Simulation summary

[HSE06+D3] C22 F14 (space group P2₁/c, No. 14): calculated Eg = 1.08 eV [observed: C22 F14 (P21/c): optical gap 1.78 eV (film, spectroscopic ellipsometry)]
[DFT (PBEsol)] Al5 Ga1 In1 P7 (space group R3m, No. 160), -1% biaxial strain in the (0001) plane: electron effective mass m* = 0.33 m0
[optB86b-vdW] Al1 Pd2 (space group C2/m, No. 12): calculated Eg = 0.00 eV
[SevenNet-0 (machine-learned potential)] Ge1 Ni3 Pd1 Si3 (space group R3, No. 146): bulk modulus B = 161 GPa